DFT results

Calculations on Zr<sub>2</sub>AgAuCd<sub>4</sub> in Amm2, #38 (at the lattice parameters of Zr<sub>2</sub>AgAuZn<sub>4</sub>) with DFT (PBEsol) yield an electronic DOS in a window of about ±0.2 eV centered on the Fermi energy of 0.470 states/eV per atom.

With DFT (PBEsol), we obtain for NbVN<sub>2</sub> in Pmm2, #25 (ε_[010] = +1%, uniaxial) an electronic DOS in a window of about ±0.2 eV centered on the Fermi energy of 0.138 states/eV per atom, a ΔE vs. the undeformed cell of 1.542 meV/atom and a tension-positive uniaxial stress of 5.340 GPa.

With DFT (PBEsol), we obtain for Ca<sub>2</sub>Ag in I4/mmm, #139 an electronic DOS in a window of about ±0.2 eV centered on the Fermi energy of 0.890 states/eV per atom, a ⟨v<sub>F</sub>⟩ of 4.303 10⁵ m/s and a structural energy difference relative to the I4/mcm form of 19.98 meV/atom.

Calculations on FeCoPdNi in P2/m, #10 ((001) biaxial strain, ε = -0.5%) with AM05 yield an electronic DOS in a window of about ±0.2 eV centered on the Fermi energy of 0.933 states/eV per atom, a ⟨v<sub>F</sub>⟩ of 3.183 10⁵ m/s, a spin polarization ratio near the Fermi energy of -68.41 % and a maximum atom-resolved spin moment of 2.800 Bohr magnetons.

Calculations on Zr<sub>2</sub>MoGe<sub>2</sub>Si<sub>4</sub> in C222, #21 with DFT-LDA yield an electronic DOS in a window of about ±0.2 eV centered on the Fermi energy of 0.279 states/eV per atom.

With BLYP, we obtain for YGe<sub>2</sub> in I4<sub>1</sub>/amd, #141 an electronic DOS in a window of about ±0.2 eV centered on the Fermi energy of 0.347 states/eV per atom.

Calculations on RuNi<sub>2</sub>Al<sub>3</sub> in P-3m1, #164 ((11-20) biaxial strain, ε = +0.75%) with hybrid DFT (HSE06) yield an electronic DOS in a window of about ±0.2 eV centered on the Fermi energy of 0.351 states/eV per atom, a ΔE vs. the undeformed cell of 1.431 meV/atom and a mean in-plane stress σ<sub>∥</sub> (positive = tensile) of 2.366 GPa.

With DFT (PBEsol), we obtain for orthorhombic NiGe an electronic DOS in a window of about ±0.2 eV centered on the Fermi energy of 0.300 states/eV per atom.

Calculations on hexagonal CeCo3B2 in P6/mmm, hexagonal with DFT-LDA yield an electronic DOS in a window of about ±0.2 eV centered on the Fermi energy of 0.608 states/eV per atom.

In experiments on unstrained FeAl (Pm-3m), the ordered moment is 0 μB (for Fe). Calculations on FeAl in Pm-3m, #221 (+2% strain along [110], no Poisson relaxation) with DFT-LDA yield an electronic DOS in a window of about ±0.2 eV centered on the Fermi energy of 1.159 states/eV per atom, a ⟨v<sub>F</sub>⟩ of 3.040 10⁵ m/s, a spin polarization ratio near the Fermi energy of -67.77 % and a maximum atom-resolved spin moment of 0.675 Bohr magnetons.

With WC, we obtain for Ti<sub>3</sub>PO<sub>2</sub> in P-3m1, #164 an electronic DOS in a window of about ±0.2 eV centered on the Fermi energy of 0.726 states/eV per atom.

Calculations on Pb<sub>2</sub>HgSeTe<sub>2</sub> in I4/mmm, #139 with AM05 yield an electronic DOS in a window of about ±0.2 eV centered on the Fermi energy of 0.233 states/eV per atom.

Calculations on InTa<sub>3</sub>Bi<sub>5</sub> in P6/mmm, #191 ((10-10) biaxial strain, ε = -1%) with DFT (PBEsol) yield an electronic DOS in a window of about ±0.2 eV centered on the Fermi energy of 0.542 states/eV per atom, a ΔE vs. the undeformed cell of 1.854 meV/atom and a mean in-plane stress σ<sub>∥</sub> (positive = tensile) of -1.058 GPa.

Calculations on CeCoGeH in P4/nmm (-0.8% biaxial strain in the (110) plane) with r²SCAN-L (remark: doubtful: the average over energy may be far from the value at the Fermi level itself, and can even change the other way) yield an electronic DOS in a window of about ±0.2 eV centered on the Fermi energy of 1.112 states/eV per atom.

Calculations on VTe<sub>2</sub> in Pnnm, #58 (at the lattice parameters of MnTe<sub>2</sub>) with DFT (r2SCAN) yield an electronic DOS in a window of about ±0.2 eV centered on the Fermi energy of 0.566 states/eV per atom and a maximum atom-resolved spin moment of 1.359 Bohr magnetons.

With DFT (r2SCAN), we obtain for MnGaAl3 in Imma (spins ferromagnetic) an electronic DOS in a window of about ±0.2 eV centered on the Fermi energy of 0.374 states/eV per atom, a spin polarization ratio near the Fermi energy of -11.09 % and a maximum atom-resolved spin moment of 2.139 Bohr magnetons.